Calculated properties

Crystal  Space group  Case  Method  Remark  Result  lab value
tetragonal AlWNbTi  No. 99  -  r2SCAN  -  V/N 16.5 Å³ per atom  -
Ca2Co2CSi  C2/m  -  LDA  -  DOS within ~0.4 eV of EF 0.421 states/eV per atom  -
MgAs2  I4122  -  HSE06  -  calculated Eg 1.52 eV  -
hexagonal Ga3Cu2Y  No. 191  -  r2SCAN  -  phonon-limited basal-plane resistivity at 300 K 17.13 uOhm cm; c-axis ρe-ph at 300 K 15.32 uOhm cm; electron-phonon interaction constant lambda 0.371; electron mean free path at 300 K 10.11 nm  -
orthorhombic PtSi (platinum silicide)  No. 63  -  PET-MAD-S 1.6 (machine-learned potential)  -  E_form -0.60 eV/atom  PtSi (Pnma): formation enthalpy -120 kJ/mol (298.15 K)
tetragonal Al2B3N5  No. 119  pressurized to 4 GPa  PBEsol  -  V/N 7.4 Å³ per atom  -
BaPdZn2Ga  Imm2  at 2 GPa  HSE06  -  DOS within ~0.2 eV of EF 0.429 states/eV per atom  -
trigonal ordered SnSe1.5Te0.5  No. 156  -  rev-vdW-DF2  without LO-TO splitting  top zone-centre optical mode 222 cm^-1  -
tetragonal Co3Ni2Cu  No. 123  -  vdW-DF-cx  -  net magnetic moment μ 1.03 μB/atom  -
trigonal ScAcTeO6  No. 149  uniaxial ε_[0001] = +2%, ε⊥ = 0  MACE-MPA-0+D3(BJ) (machine-learned potential)  -  strain energy 2.828 meV/atom; stress along the uniaxial loading direction (positive for tension) 3.057 GPa  -
monoclinic ordered Mg0.5Cd0.5S  No. 8  -  HSE06  -  E_form -1.18 eV/atom  -
tetragonal Pd2Pt2Co  No. 107  fixed CoPt2Ni2 cell  EAM (force field)  -  frequency of the lowest Γ-point optical mode (negative values denote imaginary frequencies) 87.76 cm^-1  -
monoclinic Nb3CuO8  No. 15  -  HSE06  -  mean bond length between the Cu site and its 6 nearest neighbours 2.298 angstrom  -
tetragonal BiSnAg4  No. 123  -  PET-OMat-S (machine-learned potential)  -  polycrystalline shear modulus in the Voigt-Reuss-Hill approximation 9.97 GPa; aggregate Young's modulus Y (VRH) 28.44 GPa; single-crystal elastic constant C11 67.09 GPa; single-crystal elastic constant C12 63.90 GPa; single-crystal elastic constant C13 58.53 GPa; single-crystal elastic constant C33 85.14 GPa  -
tetragonal SnAg2CaSe4  No. 82  -  r2SCAN  doubtful  harmonic mean of the directional hole effective masses 0.816 m_0  -
tetragonal SnHfO4  No. 88  -  optB86b-vdW  -  V/N 11.3 Å³ per atom  -
C2BrNO  P-1  -  HSE06+D3  without LO-TO splitting  top zone-centre optical mode 2382 cm^-1  -
NbTe2Br2  P-1  -  PET-OMat-S+D3(BJ) (machine-learned potential)  without LO-TO splitting  top zone-centre optical mode 256 cm^-1  -
triclinic Ba2S3  No. 2  -  r2SCAN  -  V/N 30.1 Å³ per atom  -
Pt2CoAl3  P4/mmm  +0.75% uniaxial strain along [110]  PBEsol+DMFT  -  largest lasting magnetic moment of any d shell in the paramagnetic regime 0.264 Bohr magnetons; max. instantaneous d moment 1.327 Bohr magnetons; quasiparticle mass renormalization 1.259  -
orthorhombic SnAu2BaTe4  No. 23  -  LC-ωPBE  -  calculated direct band gap 5.194 eV  -
tetragonal InAg2Pt  No. 119  -  PBEsol  doubtful: it relaxed to a cell whose proportions differ from the given one's by over 8%  single-crystal elastic constant C13 137.6 GPa; single-crystal elastic constant C33 164.5 GPa; single-crystal elastic constant C44 58.19 GPa; Drude ħω_p (rms average over x, y and z) 7.384 eV; intraband plasma energy for polarisation parallel to the basal plane 6.872 eV; ωp ∥ c 8.314 eV  -
In3GaB2As6  P3m1  -  r2SCAN  -  frequency of the lowest Γ-point optical mode (negative values denote imaginary frequencies) 31.69 cm^-1  -
trigonal ZnLiRbF6  No. 149  -  PBEsol  doubtful: two programs disagree under PBEsol  DOS within ~0.2 eV of EF 1.242 states/eV per atom  -
tetragonal Al2PtTi  No. 123  -  PBEsol  -  compression modulus 160 GPa  -
Na2YScS4  P2/m  -  HSE06  -  E_form -2.01 eV/atom  -
triclinic GaSrB2S3O3  No. 1  -  PBEsol  -  DOS within ~0.4 eV of EF 0.171 states/eV per atom; polycrystalline shear modulus in the Voigt-Reuss-Hill approximation 30.47 GPa; aggregate Young's modulus Y (VRH) 80.01 GPa; maximum zone-centre phonon frequency ω_max of the modelled cell 1342 cm^-1; Poisson's ratio (Voigt–Reuss–Hill average) 0.313; longitudinal wave speed cL in a polycrystal 5.614 km s⁻¹  -
hexagonal RuGe  No. 191  -  HISS  -  calculated Eg 0.00 eV  RuGe (B20 cubic, P213): band gap 0.15 eV (ceramic, electrical resistivity)
tetragonal AlIrTa  No. 107  -  PBEsol  -  Debye temperature from elastic wave velocities 378.1 K  -
cubic Ru6Ti2B  No. 225  -  PBEsol  -  Poisson's ratio (Voigt–Reuss–Hill average) 0.318; longitudinal wave speed cL in a polycrystal 6.516 km s⁻¹; polycrystalline shear wave velocity 3.366 km s⁻¹; Debye temperature from elastic wave velocities 474.6 K  -
orthorhombic MoZr3N4  No. 25  -  PBEsol  -  V/N 11.2 Å³ per atom  -
tetragonal Zn2MgSe3  No. 119  biaxial ε∥ = -1%, (001) plane  r2SCAN  -  V/N 23.7 Å³ per atom  -